SiAs2 (Pbam): theory against experiment

Density
- calculated, HSE06+D3: 4.63 g/cm³
- expt.: 4.3 g/cm³

Formation energy
- calculated, HSE06+D3: -0.083 eV/atom
- expt.: -11.1 kJ/mol, or -0.03835 eV/atom (formation enthalpy, 298 K, direct synthesis drop calorimetry)